DFT results

HSE06@PBE run on Mg4GeSiO8 [P3m1, no. 156] finished: calculated minimum direct energy gap = 5.824 eV
HSE06@PBE run on Al2GaP3 [P3m1, no. 156], in the GaAl2As3 lattice finished: calculated minimum direct energy gap = 2.008 eV
HSE06 hybrid DFT run on Y2Ti2O5Se2 [I4/mmm], at 4 GPa finished: calculated minimum direct energy gap = 1.201 eV
DFT (PBE) run on Sn2ScCuO6 [R3, no. 146] (remark: doubtful: the gap is so narrow that the bands may be crossed or inverted) finished: calculated minimum direct energy gap = 0.055 eV
HSE06 hybrid DFT run on chalcopyrite InCuSe2 [I-42d, no. 122], under +2.25% shear between [100] and [001] finished: calculated minimum direct energy gap = 0.726 eV; vs measured: unstrained InCuSe2 (chalcopyrite, I-42d): band gap 1.04 eV (300 K)
DFT (PBEsol) run on Ga2InAlS6 [R3, no. 146], (0001) biaxial strain, ε = -1.2% finished: calculated minimum direct energy gap = 1.154 eV
GW (G0W0@PBE) run on SnMgN2 [R-3m, no. 166] finished: calculated minimum direct energy gap = 3.072 eV; vs measured: SnMgN2 (alloy, Fm-3m): band gap 2.3 eV
SCAN run on O3-NaCoO2 [R-3m], at 5 GPa finished: calculated minimum direct energy gap = 2.278 eV
AM05 run on cubic TiSrO3, -1.5% strain applied along the [001] axis finished: calculated minimum direct energy gap = 2.162 eV; vs measured: unstrained TiSrO3 (cubic perovskite, Pm-3m): smallest direct gap 3.75 eV (Γ-Γ)
HSE06@PBE run on CdZn2HgSe2Te2 [Cmm2], +6.75% shear strain between [010] and [100] finished: calculated minimum direct energy gap = 0.863 eV
LDA (VWN) run on antifluorite Mg2Ge, in the Mg2Si lattice (remark: doubtful: the gap is so narrow that the bands may be crossed or inverted) finished: calculated minimum direct energy gap = 1.029 eV; vs measured: unstrained Mg2Ge (antifluorite, Fm-3m): smallest direct gap 1.64 eV (E0 transition at k = 0, tentative assignment, electroreflectance)
GW (G0W0@PBE) run on InSc2N3 [P-3m1, no. 164] finished: calculated minimum direct energy gap = 3.128 eV
r2SCAN+rVV10 run on ordered MoS1.5Se0.5 [P3m1, no. 156], -0.5% strain applied along the [11-20] axis finished: calculated minimum direct energy gap = 1.462 eV
DFT (PBE) run on In3BiO6 [R3, no. 146] finished: calculated minimum direct energy gap = 2.318 eV
HSE06@PBE run on ordered Ta0.25Nb0.75N [Pmm2, no. 25], +1.5% strain applied along the [010] axis finished: calculated minimum direct energy gap = 1.197 eV
DFT (PBE) run on 3C-SiC [F-43m, no. 216] finished: calculated minimum direct energy gap = 4.527 eV; vs measured: smallest direct gap 6.0 eV (cubic, 300 K)